DFT results

In2Al2S2TeSe (Pm)
functional: LDA
formation energy: -0.6 eV per atom

Ti₃AlN₂ MAX phase
functional: r2SCAN
formation energy: -1.5 eV per atom

Fr₄Br₃I (Cmmm)
functional: PET-MAD-S 1.6 (machine-learned potential)
remark: doubtful: it relaxed to a cell whose proportions differ from the given one's by over 8%
formation energy: -1.9 eV per atom

YLiSTe (R3̄m)
functional: BEEF-vdW
formation energy: -1.6 eV per atom

MgAl₂GeN₄ (I4̄2m)
functional: SevenNet-0 (machine-learned potential)
formation energy: -1.0 eV per atom

NaCl-type InSe
functional: RPA@r2SCAN
formation energy: -0.5 eV per atom
expt.: InSe (R3m): formation enthalpy = -118 kJ/mol (powder, 298 K, standard enthalpy from Barin's thermochemical tables)

K₂RbOBr (P4/mmm)
functional: r2SCAN
formation energy: -1.5 eV per atom

PdAu₃ (I4/mmm)
functional: LDA+SOC
remark: doubtful: it includes the strain energy of another functional's geometry
formation energy: -0.1 eV per atom
expt.: PdAu3 (alloy, Fm-3m): formation enthalpy = -32 kJ/mol (298 K, direct reaction calorimetry)

Sn₃Se₄Te₂ (P3m1)
functional: optB88-vdW
formation energy: -0.2 eV per atom

Li₂MgZnAs₂ (P4̄m2)
functional: PET-OMat-S (machine-learned potential)
formation energy: -0.6 eV per atom

Ta₂CrRh₉ (P3̄m1)
functional: BEEF-vdW
formation energy: -0.4 eV per atom

Ti₄SiC₃ (Pm3̄m)
functional: RPA@r2SCAN
formation energy: -0.4 eV per atom

ScRuGa (P-62m)
functional: HSE06
formation energy: -0.8 eV per atom

NaBiTi₂O₆ (Pmm2)
functional: SevenNet-l3i5 (machine-learned potential)
formation energy: -2.4 eV per atom

BaMgAu₂ (R3̄m)
functional: r2SCAN+rVV10+SOC
formation energy: -0.7 eV per atom

AgCu₃ (Cmmm)
functional: r2SCAN
formation energy: 0.1 eV per atom

K₂Ba₂BiSb (P4̄m2)
functional: r2SCAN
formation energy: -0.9 eV per atom

Te₂As₂Se (R3̄m)
functional: MACE-MPA-0+D3(BJ) (machine-learned potential)
formation energy: -0.1 eV per atom

Cu₃AsSeS₃ (R3m)
functional: r2SCAN
formation energy: -0.3 eV per atom

HfPt2Cu (I4/mmm)
functional: SevenNet-0 (machine-learned potential)
formation energy: -0.9 eV per atom

chalcopyrite AgAlTe₂
functional: SCAN
formation energy: -0.4 eV per atom

TiNiCuIn (F-43m)
functional: OFR2
formation energy: -0.3 eV per atom

CdHgZn₂Se₃Te (P1)
functional: r2SCAN
formation energy: -0.6 eV per atom

Sb₄GaNAs₄ (I4̄)
functional: PET-OMAD-S (machine-learned potential)
formation energy: 0.2 eV per atom